Computed values

Calculations on a free-standing 2D crystal of 1T-TaS$_{2}$ (2L) with optB88-vdW yield a vacuum work function of 5.26 eV. Experimentally, TaS2 (P-3m1) has a work function of 5.2 eV. Calculations on Ag$_{3}$LiCd$_{2}$ (P$\bar{3}$m1, trigonal) with DFT-LDA yield an electronic DOS in a window of about ±0.4 eV centered on the Fermi energy of 0.269 states/eV per atom.